When ScPO4 (I41/amd) is measured, the optical gap is 7.5 eV (powder, exciton peak in VUV luminescence excitation spectrum). Calculations on orthorhombic ScPO4 in Cmcm, #63 with DD-RSH-CAM yield a calculated electronic band gap of 7.75 eV. With HSE12s, we obtain for tetragonal SnPu3 in P4mm, #99 a calculated electronic band gap of 0.00 eV. With hybrid DFT (HSE06), we obtain for trigonal Al5Ni4Ru in P3m1, #156 (at p = 2 GPa) a calculated electronic band gap of 0.00 eV. With hybrid DFT (HSE06), we obtain for cubic BiRhSe in P213, #198 a calculated electronic band gap of 0.74 eV. With hybrid DFT (HSE06), we obtain for orthorhombic Al5AuMoTa in Pmm2, #25 (+1% biaxial strain parallel to (100)) a calculated electronic band gap of 0.00 eV. With hybrid DFT (HSE06), we obtain for tetragonal In5Ti4Zn in P4/mmm, #123 a calculated electronic band gap of 0.00 eV. In experiments on unstrained CsBr (Pm-3m), the band gap is 7.3 eV. With evGW0@r2SCAN, we obtain for CsCl-type CsBr ((110) in-plane biaxial strain of -2.4%, no out-of-plane cell relaxation) a calculated electronic band gap of 7.42 eV. With DFT-PBEsol, we obtain for rhombohedral SnGe3Si10 in R3m, #160 ((0001) in-plane biaxial strain of +2%, no out-of-plane cell relaxation) a calculated electronic band gap of 0.00 eV. With TPSS, we obtain for rhombohedral Cd2AsCl in R3m, #160 a calculated electronic band gap of 0.00 eV. With B1WC, we obtain for tetragonal Mg2TeSO8 in P-4m2, #115 a calculated electronic band gap of 4.98 eV. With DFT-PBEsol, we obtain for Ag3Au3O4 in R-3m (+3.6% uniaxial strain along [0001]) a calculated electronic band gap of 0.00 eV. With DFT (r2SCAN), we obtain for tetragonal W4Zr5 in I4/mmm, #139 a calculated electronic band gap of 0.00 eV. With DFT (r2SCAN), we obtain for monoclinic RuLiO3 in P21/m, #11 a calculated electronic band gap of 0.00 eV. Calculations on monoclinic MnScCl5 in C2/c, #15 (90° spiral spin structure) with DFT-PBEsol yield a calculated electronic band gap of 2.31 eV. With MN15, we obtain for rhombohedral CrCsTe2 in R3m, #160 (at p = 2 GPa) a calculated electronic band gap of 1.79 eV. With HISS, we obtain for C14H10Cl4FeO2S7 in P-1 a calculated electronic band gap of 0.63 eV. Calculations on tetragonal Pd2SrSi2 in P4/nmm, #129 with PBEsol+U yield a calculated electronic band gap of 0.00 eV. Calculations on orthorhombic SiPtGe in Pnma, #62 with DFT (r2SCAN) yield a calculated electronic band gap of 0.00 eV. Calculations on monoclinic AgYSSe in P21, #4 (at p = 8 GPa) with hybrid DFT (HSE06) yield a calculated electronic band gap of 1.78 eV. Calculations on HfFe2Pd9 in P4/mmm with hybrid DFT (HSE06) yield a calculated electronic band gap of 0.00 eV. With DFT (r2SCAN), we obtain for rhombohedral MgBaF2 in R-3m, #166 a calculated electronic band gap of 0.00 eV. Experiment gives Xe (solid) a band gap of 9.28 eV (ionization to conduction band bottom). With TASK, we obtain for cubic Xe in Im-3m, #229 a calculated electronic band gap of 10.02 eV. With hybrid DFT (HSE06), we obtain for monoclinic CdAu2SiS3Te in Cm, #8 a calculated electronic band gap of 1.03 eV. Calculations on monoclinic C6H6Se4 in P21, #4 with HSE06+D3 yield a calculated electronic band gap of 1.69 eV. With DFT-PBEsol, we obtain for orthorhombic AgCaSb in Pnma, #62 ((001) in-plane biaxial strain of +1.5%, no out-of-plane cell relaxation) a calculated electronic band gap of 0.00 eV. In the lab, PbSe (rocksalt, Fm-3m) shows a band gap of 0.26 eV (direct). Calculations on tetragonal PbSe in I4/mmm, #139 with vdW-DF2 yield a calculated electronic band gap of 0.73 eV. With LAK, we obtain for Ge6Si3C in R3m (+2.4% biaxial strain in the (0001) plane) a calculated electronic band gap of 0.00 eV. With DFT (LDA), we obtain for tetragonal AlTaGe in I4mm, #107 (with the lattice vectors of WAlGe) a calculated electronic band gap of 0.00 eV. Calculations on monoclinic ZnHg3S3Te in Pm, #6 with hybrid DFT (HSE06) yield a calculated electronic band gap of 0.58 eV. Calculations on tetragonal Al4IrCaSi2 in P4/mmm, #123 (strained +2.4% in shear between [100] and [001]) with DFT (r2SCAN) yield a calculated electronic band gap of 0.00 eV. Experimentally, Sn2La2O7 (Fd-3m) has an optical gap of 3.93 eV (cubic, hydrothermal powder, 13 nm crystallites, from absorption edge, UV-vis diffuse reflectance). With evGW0@r2SCAN, we obtain for cubic Sn2La2O7 in Fd-3m, #227 a calculated electronic band gap of 4.89 eV. In the lab, Mg2GeO4 (spinel, Fd-3m) shows an optical gap of 5.1 eV (film, spectroscopic ellipsometry). With DFT (r2SCAN), we obtain for tetragonal Mg2GeO4 in I-42d, #122 (+3% biaxial strain parallel to (001)) a calculated electronic band gap of 3.85 eV.